Computed values

Formula  Symmetry  System  experiment  Theory  Remark  Result
Bi<sub>2</sub>MnScO<sub>6</sub>  #15  -  -  r²SCAN+U  -  MFP above which phonons contribute half of κ<sub>L</sub> at room temperature from the Boltzmann transport equation with r²SCAN+U 13.2 nm; 4-phonon to total scattering rate ratio τ<sub>4ph</sub>⁻¹/τ<sub>tot</sub>⁻¹ for heat-carrying modes (phonon BTE, r2SCAN+U, 300 K) 15.8 %
alpha-Ga<sub>4</sub>GeO<sub>8</sub>  -  -  -  DFT-r2SCAN  -  E<sub>form</sub> -2.0 eV/atom
chalcopyrite AgAlS2  I-42d  -  -  PBEsol, with HSE06's band energies  -  weighted electron mobility μ(m*<sub>DOS</sub>/m<sub>e</sub>)^(3/2) 39 cm2/V·s; electron mobility along the c axis 330 cm2/V·s
CuMg2V2O8  P21/c  -  -  r²SCAN+U with independent particles and r²SCAN+U's gap  -  spread in the absorption edge across light polarizations 0.35 eV; high-frequency dielectric constant ε<sub>∞</sub> in the independent-particle approximation 4.84; α(589 nm) 0.00 per μm; photovoltaic efficiency limit for an absorber thickness of 50 nm 3.3 %
Ir<sub>3</sub>Sn<sub>7</sub>  #229  -  volume = 20.45 Å³/atom (diffraction)  DFT-r2SCAN  -  atomic volume 21 Å3/atom
NbV<sub>2</sub>O<sub>7</sub>  #205  -  -  DFT-r2SCAN  the magnetic order is undecided  maximum local moment m<sub>max</sub> 0.26 μ_B; saturation magnetization 0.06 T; magnitude of the spin polarization at the Fermi level 60 %; FM stabilisation energy against the most favourable competing order 4 meV per magnetic atom
Ga2AlAsSe3  Cm  (201) surface  -  DFT-r2SCAN  may be polar  surface energy γ 0.5 J/m2
Y4GeSi3  Pmm2  -  -  DFT-r2SCAN  -  calculated density 4.84 g/cm³; energy above the convex hull of competing phases 5 meV/atom; cohesive energy 5.21 eV/atom; DOS(E<sub>F</sub>) 0.46 per eV per atom
WC-type NbN  -  -  NbN (ε, hexagonal, P63/mmc): formation enthalpy = -234 kJ/mol  DFT-r2SCAN  -  E<sub>form</sub> -1.3 eV/atom
Sc<sub>3</sub>MgIn<sub>4</sub>  #139  -  -  DFT-PBEsol  the magnetic order is undecided  maximum local moment m<sub>max</sub> 0.25 μ_B; saturation magnetization 0.04 T; magnitude of the spin polarization at the Fermi level 18 %; FM stabilisation energy against the most favourable competing order 0.0 meV per magnetic atom
KLaTa<sub>2</sub>O<sub>7</sub>  #38  -  -  DFT-r2SCAN  -  magnetic moment per atom 0.0 μB/atom
K<sub>2</sub>CuP  #63  -  -  DFT-HSE06  -  HSE06 BTE lattice thermal conductivity κ<sub>L</sub> in the best-conducting direction at room temperature 1.99 W m-1 K-1
Ga<sub>4</sub>GeSb<sub>2</sub>Se  #121  -  -  strained cells' levels (r²SCAN, without spin-orbit coupling)  -  electron DP constant 5.4 eV
famatinite-type Cu<sub>3</sub>SbSe<sub>4</sub>  -  -  -  DFT-r2SCAN  -  room-temperature resistivity 73 μΩ cm
GaAlO<sub>3</sub>  #33  (102) facet  -  DFT-r2SCAN  -  surface energy γ 1.6 J/m2
In2Ti5N3  R-3m  -  -  DFT-r2SCAN  -  calculated density 6.37 g/cm³; energy above the convex hull of competing phases 12 meV/atom; cohesive energy 5.60 eV/atom; DOS(E<sub>F</sub>) 0.59 per eV per atom